Calculated properties

Q: What does PBEsol give for the (11-20) face of ordered In0.5Ga0.5P0.5Sb0.5 (space group R3m, #160) (8.5 Å film)?
A: The calculated energy gap is 0.92 eV.

Task: estimate the HSE03 result for the (100) face of GeSc2Se2Te2 (space group Imm2, #44) (8.6 Å film).
Answer: calculated energy gap 0.94 eV

Q: What does PET-OMat-S (machine-learned potential) give for the point defect Cd_Li in antifluorite lithium sulphide (1 in 32)?
A: The substitution energy is 2.37 eV.

Task: estimate the PET-OMat-S (machine-learned potential) result for the point defect Sn_P (5-fold site) in AgP2 (silver diphosphide) (space group P21/c, #14) (1 in 16).
Answer: substitution energy 0.41 eV

Q: What does r²SCAN+D4 give for the (11-20) face of LiCl (lithium chloride) (space group P63mc, #186) (7.9 Å film) (remark: doubtful: it includes the strain energy of another functional's geometry)?
A: The surface energy is 0.29 J/m².

Q: What does r2SCAN give for Ge2Sb2S5 (space group Cm, #8)?
A: The mean Sb–neighbor distance (6 nearest neighbors) is 2.769 Å.

Task: estimate the r²SCAN+rVV10 result for the point defect Bi_W (site 3 of 3) in ordered W0.75Mo0.25S0.25Se1.75 (space group P3m1, #156) (1 in 9) (remark: doubtful).
Answer: total spin moment per cell 0.324 μB and largest on-site spin moment 0.077 μB

Task: estimate the PBE result for the (10-10) surface of Sc2InAl3N6 (space group P31m) (9.8 Å film).
Answer: CBM depth below vacuum 2.23 eV

Q: What does PBE give for the neutral point defect N_i in beta-zirconium monosilicide (24-atom cell)?
A: The maximum atomic displacement in the host lattice is 0.131 Å.

Task: estimate the PET-OMat-S (machine-learned potential) result for the neutral point defect Mg_Hg in ordered Mg0.5Hg0.5S (space group R3m, #160) (28-atom cell, from the pure elements).
Answer: formation energy -2.62 eV

Q: What does r2SCAN give for the neutral point defect Vac_Cu in Cu2CdSnTe4 (space group I-42m, #121) (32-atom cell)?
A: The average outward movement of the atoms coordinating the defect site is -0.086 Å and the maximum atomic displacement in the host lattice is 0.117 Å.

Q: What does LDA give for HgSbTe2 (space group P-6m2)?
A: The atomic volume is 34.9 A^3/atom.

Q: What does PBEsol give for HfNbZrTiO8 (space group Pm, #6)?
A: The ΔEf is -3.18 eV/atom.

Q: What does revPBE give for the (11-20) face of O3-sodium cobalt oxide (space group R-3m, #166) (5.9 Å film) (remark: doubtful: it includes the strain energy of another functional's geometry)?
A: The surface energy is 1.39 J/m².

Task: estimate the SevenNet-l3i5+D3(BJ) (machine-learned potential) result for the (110) face of rock-salt rubidium bromide (space group Fm-3m, #225) (12.4 Å film).
Answer: surface energy 0.27 J/m²

Task: estimate the HSE06+D3(BJ) result for the (110) face of Li2ClF (space group P4/mmm, #123) (11.8 Å film).
Answer: ionization potential 8.53 eV

Task: estimate the HSE06@PBE result for the (010) face of InGa2P3 (space group Imm2, #44) (11.8 Å film).
Answer: calculated energy gap 1.52 eV

Q: What does r²SCAN+rVV10 give for the (10-10) face of C14 ZrMn2 (space group P63/mmc, #194) (4.2 Å film)?
A: The mean density of states in a window of roughly ±0.2 eV centred on EF is 0.797 states/eV per atom, the spin polarization around the Fermi energy is -24.89 % and the largest on-site spin moment is 3.547 μB.

Q: What does revPBE give for a (010) thin film of CaZrSi2 (about 8 Å thick (on the ordered crystal's own axes))?
A: The density of states at the Fermi level is 0.826 states/eV per atom.

Q: What does r2SCAN give for the neutral point defect Cu_i in ordered W0.5Mo0.5Se2 (space group P-6m2, #187) (24-atom cell, from the pure elements) (remark: doubtful: it includes the strain energy of another functional's geometry)?
A: The formation energy is 2.19 eV.

Q: What does rev-vdW-DF2 give for PbBr2 (lead(II) bromide) (space group P-3m1, #164)?
A: The calculated minimum direct band gap is 2.423 eV.
As measured, PbBr2 (Pnma) has a band gap of 4.1 eV (8 K, two-photon excitation spectroscopy).

Q: What does PBE0 give for a neutral As vacancy in Al3PAsSb (space group P3m1) (24-atom cell) (remark: doubtful)?
A: The total spin moment per cell is 0.500 μB and the largest on-site spin moment is 0.065 μB.

Q: What does AM05 give for the (11-20) face of Sr2NF (strontium nitride fluoride) (space group R-3m, #166) (7.6 Å film) (remark: doubtful: the pseudopotential, basis or grid may have caused an error)?
A: The CBM depth below vacuum is 0.41 eV.

Task: estimate the PBE+D3 result for the (11-20) face of ordered Mg0.5Zn0.5O (space group P3m1, #156) (4.9 Å film).
Answer: calculated energy gap 2.27 eV
Experiment gives Mg0.5Zn0.5O (alloy) a band gap of 4.5 eV (film).

Q: What does PBEsol give for a (0001) film of Pb3Sn (about 11 Å thick, with In for the outermost Pb) (remark: doubtful)?
A: The mean density of states in a window of roughly ±0.2 eV centred on EF is 0.449 states/eV per atom.

Task: estimate the PBEsol result for Ba4Sn2TiRuO12 (space group I4/mmm).
Answer: atomic volume 13.4 A^3/atom

Q: What does PBE give for the neutral point defect Ir_i in fcc iridium (space group Fm-3m, #225) (27-atom cell)?
A: The mean density of states in a window of roughly ±0.4 eV centred on EF is 0.910 states/eV per atom.

Q: What does PBEsol give for the (11-20) surface of NaBeAs (space group P63/mmc) (7.6 Å film)?
A: The ionization potential is 4.65 eV.

Task: estimate the PBEsol result for the neutral point defect Ag_Sn in Ag2NiSn (space group P4/nmm, #129) (32-atom cell).
Answer: mean density of states in a window of roughly ±0.4 eV centred on EF 0.469 states/eV per atom

Task: estimate the PBE0@PBE result for the (111) surface of Na2Te (space group Fm-3m) (8.2 Å film).
Answer: CBM depth below vacuum 1.33 eV

Task: estimate the PBE result for the point defect Hg_In in InBr (indium(I) bromide) (space group Cmcm, #63) (1 in 12) (remark: doubtful).
Answer: substitution energy 0.94 eV

Task: estimate the r²SCAN+D4 result for the (001) surface of BaCeO3 (space group Pnma) (12.4 Å film).
Answer: ionization potential 5.32 eV